KScSiO4 [P31c] was studied in r2SCAN, where its density equals 2.51 g/cm³ and its atomisation energy per atom equals 6.08 eV per atom. Cr2GeC MAX phase [P63/mmc] was studied in r2SCAN, where its formation energy equals -0.04 eV per atom. Np3Zr3Ru4Hg2 [P4/mmm] was studied in PBE, where its net magnetic moment μ equals 0.26 μB/atom. Within r2SCAN, LiBe2BO4 [I-42m] is found to have a cell volume per atom of 6.9 Å³/atom. Within r2SCANh, PbMg2MoO6 [Cmcm] is found to have a calculated band gap of 2.83 eV. Within PBE, La2HSe2Cl [Ibam] is found to have a formation energy of -1.76 eV per atom. LiCrSe2 [P-3m1] was studied in r2SCAN, where its cell volume per atom equals 18.5 Å³/atom. AgTcCl6 [P-1] was studied in r2SCAN+rVV10, where its net magnetic moment μ equals 0.25 μB/atom. Within GW (G₀W₀@r2SCAN), BaSeO4 [Pnma] (start: r²SCAN) is found to have a calculated band gap of 7.48 eV. LiH3F4 [R32] was studied in PBE, where its density equals 1.94 g/cm³ and its atomisation energy per atom equals 3.56 eV per atom. Within r2SCAN, silica sodalite (SiO2) is found to have a calculated lowest direct bandgap of 6.24 eV. Measurements on SiO2 (P42/mnm) find an optical gap of 8.75 eV (single crystal, 290 K, optical absorption threshold). CoMnTeO6 [P-421m] was studied in r2SCAN+U, where its density equals 5.91 g/cm³ and its signed distance to the hull of all other phases (positive above) equals 27 meV/atom. KLiMn2O4 [C2/m] was studied in r2SCAN+U+rVV10, where its density equals 4.19 g/cm³ and its signed distance to the hull of all other phases (positive above) equals 22 meV/atom. Within r2SCAN, LaNi3B [Imma] is found to have a density of 7.55 g/cm³, a signed distance to the hull of all other phases (positive above) of -39 meV/atom, an atomisation energy per atom of 5.25 eV per atom and a D(EF) of 0.52 per eV per atom. Y2Re2O7 [Fd-3m] was studied in r2SCAN, where its cell volume per atom equals 12.2 Å³/atom. Within r2SCAN, Sc3GaC [Cmcm] is found to have a cell volume per atom of 17.9 Å³/atom. NiMn2O4 [Imma] (start: r²SCAN) was studied in spin-polarised G₀W₀@r2SCAN (with PBEsol+U's spin-orbit coupling added), where its spin–orbit-corrected G₀W₀(r²SCAN) bandgap equals 1.07 eV, its energy separation between spin-up and spin-down conduction band minima from single-shot GW on r2SCAN with SOC equals 0.68 eV and its energy of the lowest unoccupied d level above the conduction band minimum (G0W0 on r2SCAN, with SOC) equals 0.00 eV. Within r2SCAN, Ru2Ge3 [P-4c2] is found to have a cell volume per atom of 15.3 Å³/atom. In the lab, it shows a volume of 14.76 Å³/atom (diffraction). TiMn3P2 [P21/m] was studied in r2SCAN (remark: the magnetic order is undecided), where its net magnetic moment μ equals 0.00 μB/atom. RbTi2HTe2 [P4/mmm] was studied in r2SCAN+rVV10, where its bulk elastic modulus equals 42 GPa. Within r2SCAN, TiPtGa [P63/mmc] (no spin) is found to have a density of 11.40 g/cm³, an atomisation energy per atom of 5.29 eV per atom and a D(EF) of 0.54 per eV per atom. LuPtIn [P-62m] was studied in r2SCAN, where its formation energy equals -1.09 eV per atom. Within an optimally tuned hybrid (PBE-based), MgHfF6 [Fm-3m] is found to have a SR exact-exchange weight from optimal tuning of 46.4 % and a spatial spread of the Wannier orbital on which the hybrid functional is tuned of 0.58 Å². Within r2SCAN+rVV10, NiRuTaTe2 [P21] is found to have a smallest principal value of the plasma frequency tensor of 0.77 eV, a plasma frequency maximized over polarization directions of 2.11 eV, a √⟨v_F²⟩ of 1.76 10⁵ m/s, a ρλ of 49.6 10⁻¹⁶ Ω m², a resistivity × electron MFP, best axis of 24.5 10⁻¹⁶ Ω m² and a ρλ along the worst axis of 113.8 10⁻¹⁶ Ω m². Within r2SCAN+rVV10, Cs2PdO2 [C2/m] (spin polarization neglected) is found to have a density of 6.44 g/cm³ and an atomisation energy per atom of 3.43 eV per atom. Ti2BeSi2 [Immm] was studied in PBE, where its density equals 3.91 g/cm³, its signed distance to the hull of all other phases (positive above) equals 18 meV/atom, its atomisation energy per atom equals 5.30 eV per atom and its D(EF) equals 0.31 per eV per atom. Ra2MgMoO6 [Fm-3m] was studied in r2SCAN+rVV10, where its calculated band gap equals 2.54 eV. WPt2Zn [P4/mmm] was studied in r2SCAN, where its formation energy equals -0.41 eV per atom. CdPt3O6 [Cmmm] was studied in r2SCAN+rVV10, where its formation energy equals -0.88 eV per atom. SbSeI [F-43m] was studied in r2SCAN, where its cell volume per atom equals 37.1 Å³/atom. As measured, SbSeI (Pnma) has a volume of 31.15 Å³/atom (diffraction). Within r2SCAN+U, KFeO2 [P3121] is found to have a net magnetic moment μ of 0.00 μB/atom. ZrGeTe4 [Cmc21] was studied in r2SCAN, where its shear elastic modulus equals 15 GPa and its Young's modulus of elasticity equals 36 GPa.